DFT results

Calculations on NbReO4Cl4 (Cm) with HSE06+D3 yield a total magnetic moment per atom of 0.00 Bohr magnetons per atom.
Calculations on FeMo2O4 (I41/amd) with r²SCAN+U yield a largest altermagnetic band splitting of 0.39 eV, an average altermagnetic spin splitting of 0.037 eV and an energy gain of the most stable altermagnetic configuration over the lowest non-altermagnetic one of 145.1 meV per magnetic atom.
With DD-r²SCANH with spin-orbit coupling, we obtain for anti-CdCl2-type Cs$_2$O (R-3m) a bandgap difference (lowest direct − fundamental, DD-r2SCANH) of 0.60 eV.
With r²SCAN+rVV10, we obtain for pyroxene NaGe$_2$VO$_6$ a maximum magnetic moment on an individual atom of 1.49 μ_B, a magnetization of 0.00 T and an energy of the lowest non-ferromagnetic order relative to the ferromagnetic state of -10 meV per magnetic atom.
With r²SCANh, we obtain for ZnInBS$_4$ (I-4) a total magnetic moment per atom of 0.00 Bohr magnetons per atom.
Calculations on Sc$_2$Ni$_2$SnTe (C2) with DFT (PBE) yield a total magnetic moment per atom of 0.00 Bohr magnetons per atom.
Calculations on BaSr$_2$As$_2$ (P-3m1) with r2SCAN meta-GGA yield a crystallographic density D$_x$ of 4.21 g/cc, an E$_{hull}$ (compound itself excluded from the hull) of -18 meV per atom and an E$_{coh}$ of 3.63 eV atom⁻¹.
With r2SCAN meta-GGA, we obtain for LiGaSi$_2$O$_6$ (C2/c) a r2SCAN electronic dielectric constant of 2.92.
Calculations on Ni$_4$BeGe (P4/mmm) with r2SCAN meta-GGA yield a crystallographic density D$_x$ of 8.54 g/cc, an E$_{coh}$ of 4.68 eV atom⁻¹ and a N(E$_F$) of 0.42 per eV per atom.
With r2SCAN meta-GGA, we obtain for Ta$_2$NiP (Amm2) a crystallographic density D$_x$ of 13.16 g/cc, an E$_{hull}$ (compound itself excluded from the hull) of 30 meV per atom, an E$_{coh}$ of 6.72 eV atom⁻¹ and a N(E$_F$) of 0.39 per eV per atom.
Calculations on KVCl$_3$ (P6$_3$/mmc) with PBE+U yield a total magnetic moment per atom of 0.00 Bohr magnetons per atom.
Calculations on SrCoF4 (C2/c) with PBE+U yield a maximum magnetic moment on an individual atom of 2.58 μ_B, a magnetization of 0.00 T and an energy of the lowest non-ferromagnetic order relative to the ferromagnetic state of -2 meV per magnetic atom.
With DFT (PBE), we obtain for CsRbSe (Pnma) a ΔH$_f$ of -1.07 eV atom⁻¹.
With r2SCAN meta-GGA, we obtain for Lu12Ni2Sn2Si (I4/mmm) (no spin) a cell volume per atom of 24.6 Å3/atom.
Calculations on YRu$_4$B$_4$ (P4$_2$/n) with DFT (PBE) yield a total magnetic moment per atom of 0.00 Bohr magnetons per atom.
Calculations on Na$_4$AgHgF$_8$ (Cmmm) with r2SCAN meta-GGA yield a maximum magnetic moment on an individual atom of 0.52 μ_B, a magnetization of 0.00 T and an energy of the lowest non-ferromagnetic order relative to the ferromagnetic state of -23 meV per magnetic atom.
Experiment gives Li3VO4 (Pmn21) an optical gap of 3.87 eV (single crystal, UV-visible transmission edge). With HSE06 hybrid DFT, we obtain for Li$_3$VO$_4$ (I-42m) a calculated energy gap of 5.77 eV.
Calculations on Li$_3$LaCrN$_3$ (R-3) with r²SCAN+rVV10 yield a ΔH$_f$ of -0.93 eV atom⁻¹.
Calculations on P$_2$Br$_3$Cl$_4$ (R3) with r²SCAN+D4 yield a total magnetic moment per atom of 0.00 Bohr magnetons per atom.
With r2SCAN meta-GGA, we obtain for K2Se3 (P21212) a total magnetic moment per atom of 0.00 Bohr magnetons per atom.
As measured, La2(CN2)NCl (Cmmm) has a volume of 18.23 Å³/atom (293 K, diffraction). Calculations on La$_2$(CN$_2$)NCl (Cmmm) with the RPA on the volume (on PBEsol's orbitals) yield a volume in the random-phase approximation of 18.07 Å3/atom.
Calculations on CrThO3 (Pnma) with r²SCAN+U yield a ΔH$_f$ of -3.15 eV atom⁻¹.
With HSE06 hybrid DFT, we obtain for NaCdF$_3$ (R3c) a calculated energy gap of 5.59 eV.
Experimentally, Mn2P (P-62m) has a band gap of 0 eV (a metal, no gap). With r2SCAN meta-GGA, we obtain for Mn2P (Pnma) a calculated energy gap of 0.00 eV.